DFT results

compound & symmetry & theory & remark & result & measured \\
\hline
CdAsP & I2_12_12_1 & HSE06 & - & calculated smallest valence-to-conduction band separation at the same k-point 1.76 eV; calculated band-gap energy (incl. SOC) 1.16 eV; density ρ 5.05 g/cm³; energy above the lowest-energy combination of other phases 37 meV atom⁻¹ & - \\
CaZn4Se5 & P3m1 & HSE06 & - & calculated smallest valence-to-conduction band separation at the same k-point 2.17 eV; calculated band-gap energy (incl. SOC) 2.03 eV; density ρ 4.57 g/cm³; energy above the lowest-energy combination of other phases 113 meV atom⁻¹ & - \\
ordered GaTe0.25Se0.75 & P6_3mc & HSE06 & - & calculated smallest valence-to-conduction band separation at the same k-point 1.44 eV & - \\
FeLa3O6 & Cmc2_1 & HSE06 & - & calculated smallest valence-to-conduction band separation at the same k-point 4.73 eV; calculated band-gap energy (incl. SOC) 4.29 eV & - \\
rock-salt SnTe & Fm-3m & HSE06 & - & calculated smallest valence-to-conduction band separation at the same k-point 0.20 eV & band gap = 0.18 eV (NaCl type, at L) \\
Sr2Ti3O8 & Cmm2 & r2SCANh & - & calculated smallest valence-to-conduction band separation at the same k-point 3.34 eV; calculated band-gap energy (incl. SOC) 2.94 eV; density ρ 4.86 g/cm³; energy above the lowest-energy combination of other phases 34 meV atom⁻¹ & - \\
ScNd3O6 & R-3 & HSE06 & 4f levels left out & calculated smallest valence-to-conduction band separation at the same k-point 5.88 eV & - \\
Cs2Cd2S3 & C2/m & HSE06 & - & calculated smallest valence-to-conduction band separation at the same k-point 2.46 eV & - \\
CuBeGaSe3 & I-42d & HSE06 & - & calculated smallest valence-to-conduction band separation at the same k-point 2.21 eV & - \\
Cd2CaSe3 & Imm2 & HSE06 & - & calculated smallest valence-to-conduction band separation at the same k-point 2.38 eV & - \\
Y2O2Se & P-3m1 & HSE06 & - & calculated smallest valence-to-conduction band separation at the same k-point 3.40 eV & - \\
lanarkite (Pb2O5S) & - & HSE06 & - & calculated smallest valence-to-conduction band separation at the same k-point 4.55 eV; density ρ 6.77 g/cm³; energy above the lowest-energy combination of other phases -16 meV atom⁻¹ & density = 6.92 g/cm³ (lanarkite, single crystal, flotation) \\
TlLaSe2 & R-3m & HSE06 & - & calculated smallest valence-to-conduction band separation at the same k-point 2.72 eV & - \\
Cd2SiS4 & I-4 & HSE06 & - & calculated smallest valence-to-conduction band separation at the same k-point 3.40 eV; density ρ 3.84 g/cm³; energy above the lowest-energy combination of other phases 31 meV atom⁻¹ & - \\
Mg3Si4O12 & Cc & HSE06 & - & calculated smallest valence-to-conduction band separation at the same k-point 5.54 eV & - \\
ordered Ag2Te0.5Se2.5 & P1 & r²SCAN & - & calculated smallest valence-to-conduction band separation at the same k-point 0.80 eV & - \\
SnZnSbP & Cc & HSEsol & - & calculated smallest valence-to-conduction band separation at the same k-point 0.98 eV; density ρ 5.37 g/cm³; energy above the lowest-energy combination of other phases 25 meV atom⁻¹ & - \\
PdFeCa2O6 & P2_1/c & HSE06 & - & calculated smallest valence-to-conduction band separation at the same k-point 0.63 eV; density ρ 5.14 g/cm³; energy above the lowest-energy combination of other phases 98 meV atom⁻¹ & - \\
Dy2O3 & P-3m1 & HSE06 & 4f levels left out & calculated smallest valence-to-conduction band separation at the same k-point 6.03 eV; calculated band-gap energy (incl. SOC) 5.75 eV & Dy2O3 (Ia-3): band gap = 4.9 eV (optical edge), band gap = 5.0 eV \\
Bi2BaO4 & C2/m & HSE06 & - & calculated smallest valence-to-conduction band separation at the same k-point 3.74 eV & - \\
Sc2SeS2 & Immm & HSE06 & - & calculated smallest valence-to-conduction band separation at the same k-point 2.59 eV; density ρ 3.39 g/cm³; energy above the lowest-energy combination of other phases 17 meV atom⁻¹ & - \\
wurtzite-derived Zn2PN3 & - & r2SCAN+rVV10 & - & calculated smallest valence-to-conduction band separation at the same k-point 3.85 eV & - \\
HgTeSe2 & P2_1 & HSE06+D3 & - & calculated smallest valence-to-conduction band separation at the same k-point 1.64 eV; density ρ 7.41 g/cm³; energy above the lowest-energy combination of other phases 49 meV atom⁻¹ & - \\
Al2PbO4 & Ama2 & HSE06 & - & calculated smallest valence-to-conduction band separation at the same k-point 5.26 eV; calculated band-gap energy (incl. SOC) 5.00 eV & - \\